First-principles data

TaVMoRu (space group P4mm) by HSEsol → volume 14.6 Å³/atom
tetragonal manganese gallium nitride (space group P4/mmm) by DFT-PBEsol (remark: not the ground state; doubtful: the cells may be in different spin or electronic states, so their differences needn't come from the stated change) → volume 10.4 Å³/atom; vs observed: Mn3GaN (Pm-3m): volume 11.85 Å³/atom (diffraction)
cubic BeZnB (space group F-43m) by AM05 → volume 9.9 Å³/atom
cubic CsRbKIrBr6 (space group F-43m) by AM05 → volume 35.4 Å³/atom
Fe2Cu3 (space group I4/mmm) by DFT-PBEsol → volume 11.3 Å³/atom
NiAs-type NbS (space group P63/mmc), started as NiAs type by DFT-r2SCAN → volume 15.6 Å³/atom; vs observed: volume 15.42 Å³/atom (diffraction)
Zr2RhGe (space group P21/m) by DFT-HSE06 → volume 18.7 Å³/atom
monoclinic RuAsTe (space group P21/c) by DFT-r2SCAN → volume 19.9 Å³/atom
trigonal Zr3V2CN4 (space group P3m1) by DFT-HSE06 (remark: doubtful) → volume 10.9 Å³/atom
monoclinic ordered Cd0.2Zn0.8O (space group C2/m) by MACE-MPA-0 (machine-learned potential) → volume 10.9 Å³/atom
orthorhombic Ti2TaGe3 (space group Pmmm) by DFT-r2SCAN → volume 15.9 Å³/atom
GaSeH (space group P1) by rVV10 → volume 21.6 Å³/atom
trigonal ZrSn2S4Se2 (space group P3m1), under uniaxial strain of +1.5% in the [11-20] direction by MACE-MPA-0+D3(BJ) (machine-learned potential) → volume 23.1 Å³/atom
ZnGa4P4S (space group R3m), +1% biaxial strain in the (11-20) plane by DFT-r2SCAN → volume 20.5 Å³/atom
CaCdF4 (space group I41/amd) by DFT-PBEsol → volume 13.2 Å³/atom
orthorhombic Mo3Mn3Ir3SiGe2 (space group Imm2) by r2SCAN+rVV10 (remark: doubtful) → volume 13.7 Å³/atom